Ag2CuAl in Imm2, on the lattice of Ag2CuIn | HSE12s | theoretical band gap 0.00 eV
Be2CdZn3Te6 in P3m1, +3% shear strain between [1-100] and [11-20] | optPBE-vdW | theoretical band gap 1.03 eV
CaCO3 in Imm2 | DSH | theoretical band gap 8.96 eV
2H delafossite silver aluminate | HSE06 | theoretical band gap 2.89 eV [expt.: AgAlO2 (orthorhombic β, Pna21): band gap = 2.95 eV]
CaSn3Te4 in Pm-3m | HSE06 | theoretical band gap 0.18 eV
Si2GeSn in Fmm2, +1% uniaxial strain along [001] | optB88-vdW | theoretical band gap 0.00 eV
HfTi4S10 in C2/m, -0.8% biaxial strain in the (001) plane | GW (G0W0 from r²SCAN) (remark: doubtful) | theoretical band gap 0.89 eV
Li2CaTiO4 in I-42m | LDA+U | theoretical band gap 4.43 eV
In3AlAs4 in R3m, +2.4% uniaxial strain along [11-20] | r²SCAN+D4 | theoretical band gap 0.45 eV
K5H4Br in Immm, on the lattice of K5H4Cl | LDA | theoretical band gap 3.25 eV
Zr2Al in I4/mcm, on the lattice of Zr2Si | AM05 | theoretical band gap 0.00 eV [expt.: unstrained Zr2Al (phase not stated): band gap = 0 eV (metallic, no gap)]
Cs2KMoBr3F3 in Fmm2 | PBEsol | theoretical band gap 0.89 eV
triclinic CaGe2O5 | r²SCAN+D3(BJ) | theoretical band gap 3.47 eV
GaAl3N3As in Pm, +1.6% uniaxial strain along [100], other dimensions held | r2SCAN | theoretical band gap 0.00 eV
monoclinic silicon arsenide | HSE06+D3(BJ) | theoretical band gap 1.19 eV [expt.: band gap = 1.45 eV (powder, diffuse reflectance)]
B2AsSb in R3m, +2.4% biaxial strain in the (0001) plane | HSE06 | theoretical band gap 1.39 eV